DFT results

[HSE] Y2PbSnO6 [R-3, rhombohedral], on the lattice of La2PbSnO6: computed electronic band gap = 4.08 eV
[SCAN] In4P2NSb [Pmm2, orthorhombic]: computed electronic band gap = 0.00 eV
[rMGGAC] cadmium germanium phosphide chalcopyrite: computed electronic band gap = 1.99 eV; vs experiment: band gap 1.8 eV (chalcopyrite, 77 K, direct, band-band peak, E parallel to c, undoped, photoluminescence)
[HSE] ordered Mg0.5Zn0.5SiSb2 [I-4, tetragonal]: computed electronic band gap = 1.13 eV
[AM05] Ca3La3AlGa2Si3 [C2]: computed electronic band gap = 0.00 eV
[WC] ordered Mg0.75Zn0.25O [Imm2, orthorhombic], at 4 GPa: computed electronic band gap = 2.54 eV
[HSE] Rb2RuO2Cl4 [I4/mmm, tetragonal]: computed electronic band gap = 3.12 eV
[r2SCANh] Na2In4ICl5 [C2/m]: computed electronic band gap = 2.33 eV
[HSE] LiAg5Sb2O8 [P-4] (remark: doubtful): computed electronic band gap = 1.21 eV
[HISS] TaNi3 [Fmmm, orthorhombic]: computed electronic band gap = 0.00 eV
[r²SCAN] Sn2CN4 [Aea2], +2.4% uniaxial strain along [001]: computed electronic band gap = 1.98 eV
[HSE] Hf2ZrSe6 [Cm, monoclinic]: computed electronic band gap = 1.15 eV
[WC] LiZrNO [Pmmn, orthorhombic]: computed electronic band gap = 1.69 eV
[TM] ordered WZrS3.5Se0.5 [P3m1, trigonal]: computed electronic band gap = 0.00 eV
[HISS+SOC] RbC2O2 [C2/m, monoclinic]: computed electronic band gap = 4.68 eV
[DSH] magnesium tin nitride (MgSnN2) [I-42d, tetragonal], +1% uniaxial strain along [100]: computed electronic band gap = 2.43 eV; vs experiment: unstrained MgSnN2 (alloy, Fm-3m): band gap 2.3 eV
[M11] ZrSiC2 [P6_3mc, hexagonal]: computed electronic band gap = 5.89 eV
[HSE] KLiPdF6 [P312, trigonal], on the lattice of RbLiPdF6: computed electronic band gap = 4.57 eV
[r2SCAN0] alpha-boron, +0.75% uniaxial strain along [11-20]: computed electronic band gap = 2.84 eV; vs experiment: unstrained B (phase not stated): band gap 1.5 eV (0 K)
[HSE06+D3] CSbO3 [R-3m, rhombohedral]: computed electronic band gap = 2.66 eV
[r²SCAN] LaYTl2S4 [P2/m, monoclinic], +0.8% biaxial strain in the (001) plane: computed electronic band gap = 1.96 eV
[DFT-LDA] HgZn2S2Se [Cm, monoclinic]: computed electronic band gap = 0.00 eV
[r²SCAN] ordered Cd0.5Zn0.5S0.5Se0.5 [P6_3mc, hexagonal]: computed electronic band gap = 1.67 eV; vs experiment: Cd0.5Zn0.5S0.5Se0.5 (wurtzite, P63mc): band gap 2.43 eV (film, 300 K, optical transmission)
[optB86b-vdW] MgPb2Ge2S5 [R3m, rhombohedral]: computed electronic band gap = 0.21 eV